Computed values

crystal  space group  system  theory  remark  formation energy [eV per atom]  experimental value
TaNbN2  Imm2  -  DFT-PBE  -  -1.17  -
InAlS3  Cm  -  DFT-PBE  doubtful: it includes the strain energy of another functional's geometry  -0.73  -
cubic MnTi2O4  Fd-3m  -  DFT-PBEsol  -  -2.56  -
Cu5NiO8  R-3m  -  DFT-PBEsol  doubtful  -0.62  -
Y2ScIn3N6  Pm  -  DFT-r2SCAN  -  -0.95  -
C40 NbSi2  -  -  DFT-PBEsol  doubtful: it includes the strain energy of another functional's geometry  -0.66  formation enthalpy = -161.1 kJ/mol, or -0.5566 eV/atom (powder, 298 K, direct synthesis calorimetry)
Sn2Si3Ge5  Imm2  -  LAK  -  0.08  -
trigonal Ba2SrTi3O9  P-3m1  -  DFT-PBEsol  doubtful: it includes the strain energy of another functional's geometry  -3.25  -
rhombohedral Rb2Sn2O3  R-3m  -  SevenNet-0+D3(BJ) (machine-learned potential)  -  -1.53  -
monoclinic SnGeS2Se2  C2/m  -  PBEsol+D3(BJ)  -  -0.36  -
rhombohedral perovskite LaAlO3  -  -  DFT (LDA)  doubtful: it includes the strain energy of another functional's geometry  -3.71  formation enthalpy = -1801.6 kJ/mol (perovskite, 298 K)
rhombohedral TiCrC2  R-3m  -  MACE-MPA-0 (machine-learned potential)  -  -0.47  -
monoclinic WMoS2Se2  Pm  -  MS2  doubtful: it includes the strain energy of another functional's geometry  -0.75  -
GeSiO4  P-421m  -  revPBE+D3(BJ)  doubtful: it includes the strain energy of another functional's geometry  -2.08  -
trigonal VSe2  P-3m1  -  PET-OMat-S (machine-learned potential)  not the ground state; doubtful: it includes the strain energy of another functional's geometry  -0.67  -
orthorhombic Co4Ni3Cu5  Pmm2  -  PET-OMat-S (machine-learned potential)  -  0.08  -
rhombohedral CuCrS2  R3m  -  DFT-PBEsol  -  -0.54  -
rhombohedral ordered PbS0.5Se0.5  R-3m  -  PET-OMat-S (machine-learned potential)  -  -0.56  -
rhombohedral ordered AlP0.8As0.2  R3m  -  LAK  doubtful: it includes the strain energy of another functional's geometry  -0.72  -
orthorhombic Pd3Cu3In2  Pmm2  -  BLYP  doubtful: it includes the strain energy of another functional's geometry  -0.15  -
monoclinic In2Al8P5Sb5  Cm  -  DFT-PBE  -  -0.28  -
Pt3Se4Te2  P3m1  -  vdW-DF-cx  -  -0.29  -
AgAuHgSiTe4  I-4  -  PET-OMAD-S (machine-learned potential)  -  -0.02  -
In4Sb2AsP  P-42m  -  DFT-PBE  -  -0.14  -
cubic LaZn3O4  P-43m  -  DFT-r2SCAN  -  -1.92  -
InSbTe2Se  -  sheet  DFT-PBE  -  -0.23  -
monoclinic Cd2Zn4S3Te3  Cm  -  DFT-PBE  -  -0.55  -
orthorhombic ordered NbAs0.5P0.5  Imm2  -  DFT-PBE  doubtful: it includes the strain energy of another functional's geometry  -0.82  -
tetragonal Ta2VC3  I4/mmm  -  DFT-r2SCAN  -  -0.66  -
Pb2SeTe  R-3m  -  DFT-PBE  doubtful: it includes the strain energy of another functional's geometry  -0.47  -
1T-TiSe2  -  sheet, 1 layer  PET-OMat-S (machine-learned potential)  doubtful: it includes the strain energy of another functional's geometry  -1.11  -
cubic Na6MnCl8  Fm-3m  -  DFT-PBEsol  -  -1.70  -